{"compound": "Cd2Zr2Zn", "space_group": "No. 139", "method": "GGA-PBEsol", "remark": "without LO-TO splitting", "maximum zone-center phonon frequency (no LO-TO splitting) [1/cm]": 188}
{"compound": "Co2N", "space_group": "Pnnm", "method": "GGA-PBEsol", "E_form [eV/atom]": -0.1}
{"compound": "AlIn3NP3", "space_group": "No. 8", "method": "r²SCAN", "lowest optical phonon frequency at Γ (imaginary shown as negative) [1/cm]": 57.31}
{"compound": "rock-salt calcium oxide", "space_group": "No. 225", "method": "rVV10", "average volume per atom [Å³/atom]": 14, "experiment": "volume = 13.92 Å³/atom (298 K, diffraction)"}
{"compound": "Ba4AuZn", "space_group": "No. 123", "system": "fixed Ba4CuZn cell", "method": "HSE", "remark": "without LO-TO splitting", "maximum zone-center phonon frequency (no LO-TO splitting) [1/cm]": 103}
{"compound": "CuTaSn", "space_group": "No. 194", "method": "WC", "remark": "doubtful: it includes the strain energy of another functional's geometry", "E_form [eV/atom]": 0.1}
{"compound": "Sr2Ru4GaGeAs2", "space_group": "No. 38", "method": "SCAN+rVV10", "average volume per atom [Å³/atom]": 19}
{"compound": "HfPd", "space_group": "No. 63", "method": "r²SCAN+rVV10", "DOS within ~0.2 eV of EF [states/eV per atom]": 0.568, "mean magnitude of the group velocity on the Fermi surface [10⁵ m/s]": 3.402}
{"compound": "Ag2CdGeO4", "space_group": "No. 82", "method": "r²SCAN", "E_form [eV/atom]": -1.0}
{"compound": "WRu5Si4", "space_group": "No. 123", "method": "HSE", "remark": "without LO-TO splitting", "maximum zone-center phonon frequency (no LO-TO splitting) [1/cm]": 480}
{"compound": "Nb4CN", "space_group": "No. 12", "method": "GGA-PBEsol", "electron-phonon resistivity at 300 K [μΩ·cm]": 20}
{"compound": "Lu3AgO6", "space_group": "P2/m", "method": "HSE", "calculated Eg (direct) [eV]": 2.330, "hole effective mass (harmonic mean over directions) [m_0]": 1.779}
{"compound": "ZnHg3Se4", "space_group": "No. 38", "method": "Stillinger-Weber (force field)", "highest zone-center phonon frequency of the computed cell [1/cm]": 319.9, "HgSe–ZnSe mixing energy (P42/mnm endmembers as reference) [meV per atom]": 7.603}
{"compound": "Hf4GeSi", "space_group": "No. 97", "method": "GGA-PBEsol", "DOS within ~0.2 eV of EF [states/eV per atom]": 0.412, "Hill-averaged shear modulus GH [GPa]": 99.88, "aggregate Young's modulus Y (VRH) [GPa]": 243.9, "C11 [GPa]": 258.5, "C12 [GPa]": 88.59, "C13 [GPa]": 87.70}
{"compound": "HfZr3Pt8", "space_group": "No. 71", "method": "r²SCAN", "remark": "without LO-TO splitting", "maximum zone-center phonon frequency (no LO-TO splitting) [1/cm]": 192}
{"compound": "Sb4Si3GeS4", "space_group": "No. 121", "method": "rVV10", "E_form [eV/atom]": 0.2}
{"compound": "Cd2Al2SiGeN6", "space_group": "No. 1", "method": "GGA-PBEsol", "longitudinal wave speed cL in a polycrystal [km/s]": 7.504, "polycrystalline transverse sound velocity [km/s]": 4.133, "Debye temperature from elastic wave velocities [K]": 604.0}
{"compound": "CaCuAg", "space_group": "No. 74", "method": "rev-vdW-DF2", "DOS within ~0.2 eV of EF [states/eV per atom]": 0.602}
{"compound": "Y4InZn", "space_group": "No. 123", "method": "HSE", "average volume per atom [Å³/atom]": 28}
{"compound": "InGa3Al2P6", "space_group": "No. 156", "method": "DD-r²SCANH", "calculated Eg (direct) [eV]": 2.011}
{"compound": "CuPtF6", "space_group": "No. 148", "system": "uniaxially strained by -2% along [0001]", "method": "SevenNet-0 (machine-learned potential)", "lowest optical phonon frequency at Γ (imaginary shown as negative) [1/cm]": 98.88}
{"compound": "hafnium germanate", "space_group": "No. 113", "method": "r²SCAN+rVV10", "average volume per atom [Å³/atom]": 11, "experiment": "HfGeO4 (I41/a): volume = 10.34 Å³/atom (diffraction)"}
{"compound": "RbK4AgSb2", "space_group": "R-3m", "method": "vdW-DF3-opt1", "average volume per atom [Å³/atom]": 36}
{"compound": "Sc2ZnHfO6", "space_group": "No. 146", "method": "LDA+U", "static k value": 19}